First-principles data

- Co$_{3}$Cu$_{5}$ in P$\bar{6}$m2: PBE net spin moment 0.62 Bohr magnetons per atom
- ZnCd$_{2}$SeTe$_{2}$ in Imm2, +1% biaxial strain in the (100) plane: GLLB-SC hole effective mass (harmonic mean over directions) 0.193 m₀
- rubidium hexafluorosilicate in Fm$\bar{3}$m: SevenNet-0 (machine-learned potential) formation energy -3.13 eV/atom; vs lab value: formation enthalpy -678.4 kcal/mol (298 K)
- TaNb2Se6 in C2/m, +1.5% biaxial strain in the (001) plane: PBE+D3(BJ) electronic density of states near the Fermi level (within about 0.2 eV) 0.477 states/eV per atom, E(ε) − E(0) 4.420 meV/atom, mean in-plane stress (negative in compression) 2.327 GPa
- nickel subsulfide in R32, -0.8% uniaxial strain along [11-20]: PET-OMAD-S (machine-learned potential) volume per atom 12.8 Å³/atom; vs lab value: unstrained Ni3S2 (R32): volume 13.50 Å³/atom (diffraction)
- WSTe in P$\bar{6}$m2: PBE (remark: doubtful: the gap is so narrow that the bands may be crossed or inverted) calculated lowest direct band-gap energy E$_{dir}$ 0.203 eV
- AlGa$_{5}$AsSb$_{5}$ in Pmm2: PBEsol volume per atom 27.6 Å³/atom
- AlGa$_{2}$In$_{2}$N$_{5}$ in C222$_{1}$: TASK conduction-band effective mass 0.17 m₀
- Zr$_{2}$HfN$_{3}$ in C2/c: SevenNet-l3i5 (machine-learned potential) volume per atom 12.1 Å³/atom
- ordered Cd$_{0.5}$Zn$_{0.5}$S in P3m1: Stillinger-Weber (force field) compression modulus 79 GPa
- Al$_{4}$AsPSe$_{3}$ in P$\bar{6}$m2: PBE formation energy -0.27 eV/atom
- AsCuS2 in P3m1: PBE calculated bandgap 0.46 eV
- Sr2HfZrO6 in I4/m: PBEsol calculated lowest direct band-gap energy E$_{dir}$ 3.838 eV
- Cd3Se2Te in P3m1, P3m1 order with 17% unlike pairs: PET-OMat-S (machine-learned potential) volume per atom 32.0 Å³/atom
- FeSi-type OsSi in P213: MACE-MPA-0 (machine-learned potential) volume per atom 13.5 Å³/atom; vs lab value: volume 13.22 Å³/atom (diffraction)
- ordered Hf$_{0.5}$Ti$_{0.5}$S$_{3}$, free-standing 2D crystal, +2% biaxial strain in its plane: PET-MAD-S 1.6 (machine-learned potential) E(ε) − E(0) 6.495 meV/atom, mean in-plane 2D stress (positive = tensile) 2.235 N/m